Calculations on a neutral Hg-on-Se antisite (next to 3 Hg and 1 Zn) in CdHg6ZnSe8 (P-42m) (32-atom cell, from the pure elements) with PBEsol yield a defect formation energy of 1.67 eV.
Calculations on Sn_{Ga} (site 2 of 3) in MgLa2Zn3Ga4 (C222, no. 21) (1/12 substitution) with mBEEF (remark: doubtful: it includes the strain energy of another functional's geometry) yield a substitution energy of 0.21 eV.
With PET-OMat-S (machine-learned potential), we obtain for RhNi (I41/amd, no. 141) a volume of 12.4 A^3/atom.
Calculations on Sr6GeN2 (C2/m, no. 12) with PET-OMat-S (machine-learned potential) yield an E_form of -0.49 eV/atom.
Calculations on Ba2Pd2Se3S (Pm, no. 6) with GW (G₀W₀@r2SCAN) yield a calculated bandgap of 0.84 eV.
With PBEsol, we obtain for a neutral Sr vacancy in SrGeF6 (R-3) (32-atom cell) a calculated largest spacing between adjacent energy levels near the Fermi level of 6.217 eV and a calculated occupied-unoccupied gap of 0.000 eV.
Calculations on the (010) facet of ZrPtGe (Pnma, no. 62) (7.9 Å thick film) with HSE06 yield a work function of 4.42 eV.
Calculations on Li substituting for Mg (12-fold site) in Mg2ScCu (C2/m) (1 in 16) with MACE-MPA-0 (machine-learned potential) yield a substitution energy of 0.26 eV.
Calculations on the (100) facet of CdZn2SeTe2 (I-4m2, no. 119) (4.3 Å thick film) with TASK yield an E_vac − E_VBM of 5.48 eV.
With HISS, we obtain for Ga_{Ag} in orthorhombic silver aluminate (dopant: Ga, 12.5%) a calculated largest spacing between adjacent energy levels near the Fermi level of 2.197 eV and a calculated occupied-unoccupied gap of 2.197 eV. In the lab, undoped AgAlO2 (Pna21) shows a band gap of 2.95 eV (powder).
With r2SCAN, we obtain for neutral Rh_{Ti} in Mg3TiRh4 (R-3m, no. 166) (supercell size: 32 atoms) an average outward displacement of the defect's nearest neighbors of 0.025 Å and a maximum atomic displacement in the host lattice of 0.054 Å.
Calculations on TaFeGe (P63mc, no. 186) with r2SCAN yield an a-axis length of 4.128 Å, a c-axis lattice parameter of 5.979 Å, a crystallographic density D_x of 11.65 g/cm³, a mean NN distance of 2.484 Å and a closest atom–atom distance of 2.440 Å.
With PBEsol+DMFT, we obtain for the (010) surface of V3B4 (Immm) (7.5 Å film) a maximum dynamically screened moment of a d shell in the paramagnetic state of 0.739 μ_B, a largest instantaneous d-shell magnetic moment of 2.017 μ_B and a quasiparticle mass enhancement 1/Z of 1.477.
With rev-vdW-DF2, we obtain for CuGe2P3 (Imm2, no. 44) (remark: doubtful: it includes the strain energy of another functional's geometry) an E_form of -0.08 eV/atom.
Calculations on the (11-20) facet of SrLaPt2P2 (P-3m1, no. 164) (6.2 Å thick film) with PBEsol yield a density of electronic states g(E) within roughly 0.2 eV on either side of the Fermi level of 0.855 states/eV per atom.
With MACE-MPA-0 (machine-learned potential), we obtain for ZrCoZn (P-62m, no. 189) a volume of 15.6 A^3/atom.
With r2SCAN, we obtain for the (10-10) facet of Y3PS2 (P-3m1, no. 164) (13.5 Å thick film) a specific surface energy of 1.30 J/m2.
Calculations on Ni2SnS4 (Fd-3m, no. 227) with PET-OMat-S (machine-learned potential) yield a volume of 18.6 A^3/atom.
With mBEEF, we obtain for ZrSn3O8 (I-42m, no. 121) a volume of 11.5 A^3/atom.
Calculations on the (110) surface of B4CO4 (I-4) (16.1 Å film) with PBEsol yield an electron affinity of 2.97 eV.
With PET-OMat-S (machine-learned potential), we obtain for neutral V_{Ge} in lithium zinc germanate (Pmn21, no. 31) (32-atom supercell, referenced to the pure elements) a defect formation energy of 11.13 eV.
Calculations on Sn_{Si} in Ag2GeSiTe4 (Fmm2, no. 42) (dopant: Sn, 25%) with optPBE-vdW yield a density of electronic states g(E) within roughly 0.4 eV on either side of the Fermi level of 0.285 states/eV per atom.
With MACE-MPA-0 (machine-learned potential), we obtain for Rb2Li2Zn2TeS3 (C2, no. 5) a v_t (polycrystal) of 1.869 km s⁻¹ and a θ_D^el of 211.3 K.
Calculations on the (100) facet of BaBiS2F (P4/nmm, no. 129) (10.3 Å thick film) with vdW-DF3-opt1 yield an E_vac − E_VBM of 4.68 eV.